Compound; Space group; System; observed; Theory; Remark; Result
CoNi2Si6; P-3m1; -; -; DFT-PBE; -; DOS near EF (about ±0.2 eV) 0.173 states/eV per atom
CuSnO3; R32; -; -; r2SCAN+rVV10; -; "DOS near EF (about ±0.2 eV) 0.500 states/eV per atom; spin polarization near the Fermi level -100 %; largest local magnetic moment (spin contribution) 0.653 Bohr magnetons"
Al4NSb3; Amm2; -; -; LAK; doubtful; DOS near EF (about ±0.2 eV) 0.217 states/eV per atom
TiMoTe4; P-6m2; +3% biaxial strain in the (0001) plane, other dimensions held; -; rev-vdW-DF2; -; "DOS near EF (about ±0.2 eV) 0.307 states/eV per atom; mean biaxial stress (tension positive) 3.516 GPa"
MnCo2Ge; Fm-3m; -; ordered moment 3.25 μB (for Mn, XMCD); PW91; -; "DOS near EF (about ±0.2 eV) 0.332 states/eV per atom; average Fermi velocity 4.959 10⁵ m/s; spin polarization near the Fermi level 97.49 %; largest local magnetic moment (spin contribution) 2.964 Bohr magnetons"
AgCuCoSn; F-43m; at 10 GPa; -; SCAN; -; "DOS near EF (about ±0.2 eV) 0.248 states/eV per atom; average Fermi velocity 9.010 10⁵ m/s"
Nb4VC5; R-3m; -1% biaxial strain in the (11-20) plane; -; DFT-r2SCAN; -; DOS near EF (about ±0.2 eV) 0.399 states/eV per atom
ScTaSbP; P-6m2; -1.2% uniaxial strain along [1-100]; -; DFT-PBE; -; DOS near EF (about ±0.2 eV) 0.390 states/eV per atom
LiCdSn; P63/mmc; on the lattice of LiMgSn; -; PBE+rVV10L; doubtful; DOS near EF (about ±0.2 eV) 0.444 states/eV per atom
CuS; P42/mmc; +1% uniaxial strain along [110]; -; DFT-r2SCAN; -; "DOS near EF (about ±0.2 eV) 0.392 states/eV per atom; average Fermi velocity 6.241 10⁵ m/s"
Bi2RuFeO6; R3; +2% biaxial strain in the (0001) plane; -; DFT-PBEsol; -; "DOS near EF (about ±0.2 eV) 0.658 states/eV per atom; spin polarization near the Fermi level 19.00 %; largest local magnetic moment (spin contribution) 3.610 Bohr magnetons; strain-induced change in total energy 7.193 meV atom⁻¹; mean biaxial stress (tension positive) 4.965 GPa"
Nb2C; P-3m1; -; -; PW91; -; "DOS near EF (about ±0.2 eV) 0.465 states/eV per atom; average Fermi velocity 2.957 10⁵ m/s"
VN; P63/mmc; on the lattice of MoN; -; PBE+rVV10L; -; "DOS near EF (about ±0.2 eV) 0.496 states/eV per atom; average Fermi velocity 2.437 10⁵ m/s"
InVSe4; Cmmm; at 5 GPa; -; DFT (LDA); -; "DOS near EF (about ±0.2 eV) 0.639 states/eV per atom; spin polarization near the Fermi level 44.48 %; largest local magnetic moment (spin contribution) 0.658 Bohr magnetons"
CuZnS2; Pmc21; -1.5% uniaxial strain along [100]; -; DFT-PBE; -; "DOS near EF (about ±0.2 eV) 0.646 states/eV per atom; strain-induced change in total energy 0.831 meV atom⁻¹; uniaxial stress σ (positive in tension) -0.963 GPa"
NbRuCuAl; Pmmm; +0.8% biaxial strain in the (001) plane; -; DFT-r2SCAN; -; "DOS near EF (about ±0.2 eV) 0.450 states/eV per atom; average Fermi velocity 5.459 10⁵ m/s; strain-induced change in total energy 2.254 meV atom⁻¹; mean biaxial stress (tension positive) 3.321 GPa"
SnP2; P21/m; -; -; PBE+D3(BJ); doubtful; DOS near EF (about ±0.2 eV) 0.135 states/eV per atom
ordered Ta0.5Nb0.5Ru; P4/mmm; -0.8% biaxial strain in the (001) plane; -; rev-vdW-DF2; -; "DOS near EF (about ±0.2 eV) 0.853 states/eV per atom; average Fermi velocity 4.143 10⁵ m/s"
MgCd2NiO4; P3m1; -; -; DFT-r2SCAN; -; "DOS near EF (about ±0.2 eV) 0.219 states/eV per atom; spin polarization near the Fermi level -88.03 %; largest local magnetic moment (spin contribution) 1.557 Bohr magnetons"
Ag5CuSn2; Pmm2; -3% biaxial strain in the (100) plane; -; DFT-r2SCAN; -; DOS near EF (about ±0.2 eV) 0.258 states/eV per atom
PdNi3Ge2Si2; Pm; -; -; DFT-PBEsol; -; DOS near EF (about ±0.2 eV) 0.300 states/eV per atom
HfZr2TiSi4; Pmm2; at 3 GPa; -; DFT-r2SCAN; -; DOS near EF (about ±0.2 eV) 0.375 states/eV per atom
Ta2TiVC4; P2/m; +1% biaxial strain in the (010) plane; -; DFT-PBEsol; -; "DOS near EF (about ±0.2 eV) 0.397 states/eV per atom; strain-induced change in total energy 3.920 meV atom⁻¹; mean biaxial stress (tension positive) 6.544 GPa"
orthorhombic Ti3Sn; -; -; -; DFT-r2SCAN; -; DOS near EF (about ±0.2 eV) 0.860 states/eV per atom